Computed values

rock-salt indium monotelluride was studied in DFT (r2SCAN) (remark: without LO-TO splitting), where its highest Γ-point phonon frequency equals 82 1/cm.
Within DFT-PBE, tin(II) fluoride (P4₁2₁2, No. 92) (uniaxially strained by -1.6% along [100]) (remark: without LO-TO splitting) is found to have a highest Γ-point phonon frequency of 414 1/cm.
rock-salt yttrium arsenide (Fm3̄m, No. 225) was studied in DFT-PBE (remark: without LO-TO splitting), where its highest Γ-point phonon frequency equals 177 1/cm.
BaTi₂SnS₆ (P4/mmm, No. 123) was studied in PET-OMAD-S (machine-learned potential) (remark: without LO-TO splitting), where its highest Γ-point phonon frequency equals 404 1/cm.
Within PET-MAD-S 1.6+D3(BJ) (machine-learned potential), HgMg₂SeTe₂ (Imm2, No. 44) (remark: without LO-TO splitting) is found to have a highest Γ-point phonon frequency of 296 1/cm.
Within MACE-MPA-0 (machine-learned potential), V4Ni4GeSi3 (Pm) (remark: without LO-TO splitting) is found to have a highest Γ-point phonon frequency of 369 1/cm.
orthorhombic tridymite (silicon dioxide) (C222₁, No. 20) was studied in DFT-PBE (remark: without LO-TO splitting), where its highest Γ-point phonon frequency equals 1206 1/cm. When SiO2 (P42/mnm) is measured, the highest zone-centre phonon is 966.2 cm⁻¹ (Raman).
Within DFT-PBEsol, WC-type molybdenum phosphide (uniaxially strained by -0.8% along [0001]) (remark: without LO-TO splitting) is found to have a highest Γ-point phonon frequency of 416 1/cm. In experiments on unstrained MoP (P-6m2), the highest zone-centre phonon is 409 cm⁻¹ (single crystal, Raman at room temperature).
Al₃Nb₃N₈ (Pm, No. 6) was studied in PET-OMat-S+D3(BJ) (machine-learned potential) (remark: without LO-TO splitting), where its highest Γ-point phonon frequency equals 943 1/cm.
SnSi3C4 (P3m1) was studied in GFN1-xTB (tight binding) (remark: without LO-TO splitting), where its highest Γ-point phonon frequency equals 872 1/cm.
Within MS2, zinc-blende cadmium sulphide (uniaxially strained by +2% along [111]) (remark: without LO-TO splitting) is found to have a highest Γ-point phonon frequency of 230 1/cm. In the lab, CdS (F-43m) shows a highest zone-centre phonon of 246 cm⁻¹ (film, 4.1 nm, 100 K, in situ resonant Raman).
Within DFT (r2SCAN), ZrSiC2 (P63mc) (remark: without LO-TO splitting) is found to have a highest Γ-point phonon frequency of 819 1/cm.
Within DFT-PBEsol, Sr₃PCl₃ (Pm3̄m, No. 221) (remark: without LO-TO splitting) is found to have a highest Γ-point phonon frequency of 226 1/cm.
A free-standing 2D crystal of TlGaSSe was studied in DFT-PBEsol (remark: without LO-TO splitting), where its highest Γ-point phonon frequency equals 273 1/cm.
cassiterite (stannic oxide) (uniaxially strained by +3% along [001]) was studied in DFT (LDA) (remark: without LO-TO splitting), where its highest Γ-point phonon frequency equals 740 1/cm. In experiments on unstrained SnO2 (rutile, P42/mnm), the highest zone-centre phonon is 782 cm⁻¹ (single crystal, B2g, Raman active).
Within SevenNet-0 (machine-learned potential), AgTlI₂ (I4/mcm, No. 140) ((001) in-plane biaxial strain of +1%) (remark: without LO-TO splitting) is found to have a highest Γ-point phonon frequency of 104 1/cm.